ordered ZnS0.5Te0.5 (P3m1, trigonal) was studied in DFT (PBE), where its calculated band gap Eg equals 0.22 eV. In experiments on ZnS0.5Te0.5 (alloy), the band gap is 2.36 eV. Within hybrid DFT (HSE06), titanium diselenide (TiSe2) (Pbcn, orthorhombic) is found to have a calculated band gap Eg of 0.50 eV. In the lab, TiSe2 (1T, normal (undistorted) phase, P-3m1) shows a band gap of 0.08 eV (single crystal, ARPES). As2 Ba1 Ca2 (P-3m1, trigonal) was studied in optB88-vdW, where its calculated band gap Eg equals 1.38 eV. Within DFT (PBEsol), B4 Hf1 Ta1 (Pmmm, orthorhombic) is found to have a calculated band gap Eg of 0.00 eV. Within WC, cubic potassium tantalate (-0.75% biaxial strain in the (001) plane) is found to have a calculated band gap Eg of 2.16 eV. Experimentally, unstrained KTaO3 (perovskite, Pm-3m) has a band gap of 3.5 eV (approximate). Within HSE06@PBE, layered alpha-lithium aluminate (-4.5% uniaxial strain along [0001], other dimensions held) is found to have a calculated band gap Eg of 8.51 eV. Within DFT (r2SCAN), AlB2-type titanium diboride (+2.4% uniaxial strain along [1-100], other dimensions held) is found to have a calculated band gap Eg of 0.00 eV. Measurements on unstrained TiB2 (P6/mmm) find a band gap of 0 eV (a metal, no gap). Al2 N3 Sc1 (P3m1, trigonal) (on the lattice of GaAl2N3) was studied in hybrid DFT (HSE06), where its calculated band gap Eg equals 4.15 eV. wurtzite gallium nitride (P63mc, hexagonal) (-2.25% biaxial strain in the (0001) plane, other dimensions held) was studied in DFT (PBEsol), where its calculated band gap Eg equals 2.09 eV. Experimentally, unstrained GaN (P63mc) has a band gap of 3.42 eV (direct). Within HSE06@PBE, niningerite (magnesium sulfide) is found to have a calculated band gap Eg of 3.90 eV. Within DFT (PBE), Li1 N2 P1 (I-42d, tetragonal) is found to have a calculated band gap Eg of 3.81 eV. Within DFT (PBEsol), ordered Mg0.5Zn0.5O (P4/mmm, tetragonal) is found to have a calculated band gap Eg of 1.52 eV. As measured, Mg0.5Zn0.5O (alloy) has a band gap of 4.5 eV (film, metastable solid solution).